First-principles data

DFT-PBE run on InCo₂Lu₆ (Immm) finished: atomic volume = 23 Å3/atom
rigid-ion Morse (force field) run on GeSi₂O₆ (C2), [001] axis strained uniaxially by -0.8% finished: atomic volume = 14 Å3/atom
DFT (LDA) run on Na2Au2TeSe (P4mm) finished: atomic volume = 22 Å3/atom
PET-OMat-S (machine-learned potential) run on Co3Ni4Cu3 (P3m1) finished: atomic volume = 11 Å3/atom
SevenNet-0 (machine-learned potential) run on gallium antimonate (P3₁21) finished: atomic volume = 16 Å3/atom
r²SCAN+D3(BJ)-ATM run on Ba2BiNbO6 (P4/mmm), at 2.5 GPa finished: atomic volume = 15 Å3/atom
DFT-PBE run on WHfO₅ (Pmn2₁) finished: atomic volume = 15 Å3/atom
DFT-PBEsol run on hexagonal diamond silicon finished: atomic volume = 20 Å3/atom [experimental value: Si (Fd-3m): volume 20.02 Å³/atom (298 K, diffraction)]
PBE+D3(BJ) run on AlAgOSe (Pmm2), at a pressure of 0.5 GPa finished: atomic volume = 23 Å3/atom
SevenNet-l3i5 (machine-learned potential) run on Mo₅W₂ (C2/m) finished: atomic volume = 16 Å3/atom
DFT-PBE run on In₄Ni₄Y₃ (Immm) finished: atomic volume = 20 Å3/atom
CHGNet 0.3.0 (machine-learned potential) run on Ba2TiVS6 (P-3m1) finished: atomic volume = 23 Å3/atom
DFT-PBE run on ZnCdMg₂O₄ (P4/mmm), biaxially strained by +1% in the (110) plane finished: atomic volume = 11 Å3/atom
DFT-PBEsol run on Zn₂BaSi₂ (Imm2) finished: atomic volume = 20 Å3/atom
DFT-r2SCAN run on NbTaY₂O₈ (P2) finished: atomic volume = 12 Å3/atom
DFT-PBEsol run on palladium(II) selenide (P6₃/mmc) finished: atomic volume = 18 Å3/atom [experimental value: PdSe (P42/mbc): volume 19.50 Å³/atom (153 K, diffraction)]
MEAM (force field) run on AlN (Fm-3m), at 1.5 GPa finished: atomic volume = 9 Å3/atom [experimental value: AlN (P63mc) at ambient pressure: volume 10.43 Å³/atom (diffraction)]
r²SCAN+rVV10 run on WTaS₂Se₂ (P3m1) finished: atomic volume = 20 Å3/atom
MACE-MPA-0 (machine-learned potential) run on Ti₂CaBaO₆ (P4/mmm), P4/mmm-type order, 33% pairs of dissimilar atoms finished: atomic volume = 12 Å3/atom
DFT-PBEsol run on AlGaP₂ (P3m1) finished: atomic volume = 20 Å3/atom
DFT-PBE run on Mo₂NbTa₂C₅ (I4/mmm), biaxially strained by -1% in the (001) plane finished: atomic volume = 11 Å3/atom
r²SCAN+rVV10 run on IrPt2Ni5Si8 (Pm), +1.2% biaxial strain in the (001) plane finished: atomic volume = 13 Å3/atom
PW91 run on MoW (Cmmm), biaxially strained by +1.5% in the (010) plane finished: atomic volume = 16 Å3/atom
DFT (LDA) run on Cd5HgS2Se4 (P3m1), +1.6% biaxial strain in the (0001) plane finished: atomic volume = 27 Å3/atom
DFT-PBEsol run on Sn₂Ba₃Te₇ (I4/mmm), at a pressure of 1 GPa finished: atomic volume = 35 Å3/atom
DFT-PBE run on ZrTiHf₂O₈ (P2/m) finished: atomic volume = 12 Å3/atom
DFT (LDA) run on CdHgSeTe (R3m) finished: atomic volume = 31 Å3/atom
DFT-PBEsol run on Ba2AlTaO6 (P4/mmm), at 12 GPa finished: atomic volume = 12 Å3/atom
DFT-PBEsol run on α-LiAlO2 (R-3m), +0.5% biaxial strain in the (11-20) plane finished: atomic volume = 8 Å3/atom [experimental value: unstrained LiAlO2 (P41212): volume 10.52 Å³/atom (diffraction)]
PBE+D3(BJ) run on trigonal tellurium (P3₁21) finished: atomic volume = 32 Å3/atom [experimental value: volume 33.77 Å³/atom (diffraction)]
DFT-PBE run on Ni₃Fe₃Si₂ (Pmmm), biaxially strained by -1% in the (100) plane finished: atomic volume = 11 Å3/atom
DFT-PBE run on TiNb₃O₈ (C2/m) finished: atomic volume = 12 Å3/atom